compound, symmetry, case, method, remark, result, measured
MgTlAs, P21/m, -, r²SCAN, -, magnetization M 0.0 μB/atom, -
AlTiAsO6, P42nm, interstitial F, "the study of a defect (r2SCAN, against HSE06's band edges)", -, "E_form (mid-gap Fermi level, growth conditions favoring the defect) 4.33 eV; formation energy of interstitial F at mid-gap, referenced to elemental F 1.47 eV", -
tantalum mercury carbide Ta7Hg2C6, #164, -, r²SCAN, -, magnetization M 0.0 μB/atom, -
K2BiInS4, P2/c, -, HSE06, -, calculated energy band gap 2.7 eV, -
Pt2PdSi, Pnma, (011) surface, r²SCAN, -, surface energy γ 1.5 J/m^2, -
Ra2CeOsO6, R-3m, -, r²SCAN, the magnetic order is undecided, magnetization M 0.0 μB/atom, -
calcium bismuth sulfide Ca6Bi2S3, #12, -, r2SCAN+rVV10, -, magnetization M 0.0 μB/atom, -
(01-12)-oriented L11 AgPt surface, #166, slab: large, r²SCAN, -, ΔE_ads(H2O) at the r²SCAN level -0.32 eV; ΔE_ads(NH3) at the r²SCAN level -0.84 eV; r2SCAN adsorption energy difference (H2O minus NH3) 0.52 eV, -
perovskite CaO3Pb, -, -, r²SCAN, no self-trapped carrier was found, E_ST (electron) 0.00 eV, -
GeNi2PSr2, #39, -, r²SCAN, -, ΔH_f -0.8 eV/atom, -
rubidium vanadium fluoride RbVF6, #148, -, "r2SCAN, harmonic", -, "lowest Γ-point optical phonon frequency (r2SCAN, negative if imaginary) 69 1/cm; highest q = 0 phonon frequency from the analytic part of the r2SCAN dynamical matrix 668 1/cm; lowest wavenumber of the cell-doubling phonons calculated with r2SCAN (negative if imaginary) 34 1/cm; frequency of the leading phonon instability in r²SCAN (negative, 0 if no mode is unstable) 0 1/cm; r²SCAN maximum phonon frequency ω_max 751 1/cm; r2SCAN phonon frequency averaged over all modes 285 1/cm", -
TaMnCoAl intermetallic, #216, -, r²SCAN, -, volume per atom 13 Å3/atom, -
ordered K0.875Li0.125Si, #205, -, r²SCAN, -, magnetization M 0.0 μB/atom, -
Y6Pt7Ag intermetallic, #148, (3-1-21) face, r²SCAN, perhaps lowered by a distortion, surface energy γ 1.3 J/m^2, -
AgIn2AsSe2, I-4m2, -, r2SCAN+rVV10, -, mass density 5.68 g/cc; decomposition energy ΔE_d (compound minus competing phases) 15 meV atom⁻¹; atomisation energy per atom 3.26 eV/atom, -
radium barium tungsten oxide RaBaWO5, #62, -, r²SCAN, -, mass density 8.20 g/cc; decomposition energy ΔE_d (compound minus competing phases) 13 meV atom⁻¹; atomisation energy per atom 6.11 eV/atom, -
bismuth rhodium oxide BiRhO3, #63, -, G0W0 with the Wannier-Mott model (from r2SCAN), with the binding by the Wannier-Mott model, lowest direct excitonic transition energy from G₀W₀ and the Bethe–Salpeter equation 1.83 eV, -
Co4Pd3Cd3Al6 intermetallic, #47, -, "a learned potential, on a structure that the potential relaxed and DFT didn't", -, "mean atomic volume of the structure optimised with a machine-learned potential and not with DFT 13.96 Å3/atom; E_f (MLIP energy and geometry, not DFT-relaxed) -0.523 eV/atom; MLIP energy above competing phases (MLIP-relaxed structure, no DFT relaxation) 97 meV atom⁻¹", -
Ru3Pt intermetallic, #166, -, r²SCAN, -, ΔH_f 0.0 eV/atom, -
copper nitride Cu3N, #221, -, r²SCAN, -, volume per atom 14 Å3/atom, volume = 13.87 Å³/atom (diffraction)
Ba3H2Si2O6, P3, -, r2SCAN+rVV10, -, mass density 4.13 g/cc; decomposition energy ΔE_d (compound minus competing phases) 114 meV atom⁻¹; atomisation energy per atom 5.52 eV/atom, -
HfZn intermetallic, #221, -, r²SCAN, -, magnetization M 0.0 μB/atom, -
nickel gallium antimonide Ni3GaSb, #187, (11-20) face, RPBE, -, RPBE E_ad(COOH) -0.39 eV; RPBE E_ad(HCOO) -0.80 eV; RPBE adsorption energy difference (COOH minus HCOO) 0.41 eV, -
MoN18O6Zr15, #146, -, r²SCAN, -, mass density 5.81 g/cc; decomposition energy ΔE_d (compound minus competing phases) 26 meV atom⁻¹; atomisation energy per atom 6.98 eV/atom, -